Simulation summary

With PBE, we obtain for the (11-20) face of ordered CdS0.6Se0.4 in R3m (6.4 Å thick film) an ionization energy of 5.79 eV.
With LDA, we obtain for the (11-20) face of ordered Na0.75Li0.25S in P-6m2 (10.8 Å thick film) an ionization energy of 4.22 eV.
With LDA, we obtain for the (10-10) face of dicalcium nitride hydride in P-3m1 (9.0 Å thick film) an ionization energy of 2.75 eV.
Calculations on a sheet of WS2 in P63/mmc (1 layer) with PBE+D3(BJ) yield an ionization energy of 5.69 eV. When WS2 (R3m) is measured, the ionisation energy is 5.74 eV (film, 1 layer).
Calculations on a (100)-cut slab of ordered Ga0.8Al0.2P (film thickness ~9 Å, {310}-oriented with respect to the parent cubic axes) with PBE yield an ionization energy of 4.63 eV.
Calculations on the (11-20) surface of HgZnSe2 in R3m (10.4 Å film) with PBEsol yield an ionization energy of 5.47 eV.
Calculations on the (0 1 0) face of Cd1 Hg2 Te3 in Imm2 (13.8 Å thick film) with PBEsol yield an ionization energy of 5.03 eV.
With LDA, we obtain for a 2D form of plumbous oxide in Pmn2_1 (1-layer slab) an ionization energy of 5.08 eV.
Calculations on a 2D form of Bi3 S1 Sb1 Se1 Te4 with PBEsol (remark: doubtful) yield an ionization energy of 5.24 eV.
With PBE, we obtain for a 2D form of gallium monoselenide (at an in-plane biaxial strain of +2%) an ionization energy of 5.74 eV.
With BLYP+D3, we obtain for the (001) surface of ZnAs in Pbca (11.5 Å film) an ionization energy of 4.31 eV.
With PBE+D3, we obtain for the (11-20) face of ordered Mg0.2Cd0.2Zn0.6Se in R3m (8.2 Å thick film) an ionization energy of 5.85 eV.
Calculations on a 2D form of cadmium dichloride in R-3m (layer count 3) with HSE06@PBE yield an ionization energy of 8.94 eV.
Calculations on the (100) surface of BaBiO2Br in I4mm (4.1 Å film) with PBE+D3(BJ) yield an ionization energy of 5.35 eV.
With PBE+D4, we obtain for the (11-20) face of wurtzite indium mononitride in P6_3mc (7.0 Å thick film) an ionization energy of 5.31 eV.
Calculations on the (1 1 0) face of cubic gallium mononitride (7.9 Å thick film) with PBEsol+D3(BJ) yield an ionization energy of 5.83 eV. When GaN (P63mc) is measured, the ionisation energy is 7.5 eV (p-type; sum of electron affinity and band gap).
Calculations on the (1 1 0) face of Br1 F1 Na2 in P4/mmm (8.4 Å thick film) with PBE yield an ionization energy of 6.49 eV.
Calculations on the (0 1 0) face of monoclinic KO3Cl (14.0 Å thick film) with PBE+D3 yield an ionization energy of 6.75 eV.
With PBEsol, we obtain for a (001)-cut slab of ferrous disulfide (thickness of about 8 Å, with substitution of the outermost S by Se) an ionization energy of 4.77 eV.
Calculations on the (1 0 0) face of As1 Be1 Li1 in P4/nmm (11.3 Å thick film) with PBEsol yield an ionization energy of 4.23 eV.
With PBE0@PBE, we obtain for the (0 0 1) face of Ge1 Mg1 O2 in Pnma (15.1 Å thick film) an ionization energy of 6.10 eV.
Calculations on the (1 0 0) face of orthorhombic dibismuth triselenide in Pnma (17.5 Å thick film) with PBE+D3(BJ) yield an ionization energy of 5.34 eV.
Calculations on a 2D form of Pt1 Se4 Sn1 in C2/m (1-layer slab) with PBE+D3(BJ) yield an ionization energy of 5.42 eV.
Calculations on the (100) surface of MgCdF4 in Cmmm (7.0 Å film) with PBEsol yield an ionization energy of 8.48 eV.
Calculations on the (11-20) face of hexagonal dilithium peroxide in P6_3/mmc (4.7 Å thick film) with HSE06@PBE yield an ionization energy of 5.83 eV.
With LDA, we obtain for the (1 1 0) face of chalcopyrite AISe (4.3 Å thick film) an ionization energy of 5.93 eV.
Calculations on the (11-20) face of ordered Sc0.5Al0.5N in P3m1 (6.7 Å thick film) with HSE06 yield an ionization energy of 5.05 eV.
With r²SCAN, we obtain for the (0001) surface of SnO2 in P3221 (10.4 Å film) an ionization energy of 7.64 eV. Experiment gives SnO2 (rutile, P42/mnm) an ionisation energy of 8.5 eV.
With WC, we obtain for the (110) surface of zinc-blende BP in F-43m (9.6 Å film) an ionization energy of 5.57 eV.
With PBE, we obtain for the (0 1 0) face of Ga1 N3 Sc2 in Immm (4.5 Å thick film) an ionization energy of 3.92 eV.
With PBE+D3(BJ), we obtain for a sheet of epsilon-GaTe in P-6m2 (3 layers) an ionization energy of 4.68 eV. In experiments on GaTe (C2/m), the ionisation energy is 4.95 eV.
With PBE, we obtain for the (1 1 0) face of niobium(III) nitride in I4_1md (7.2 Å thick film) an ionization energy of 2.79 eV.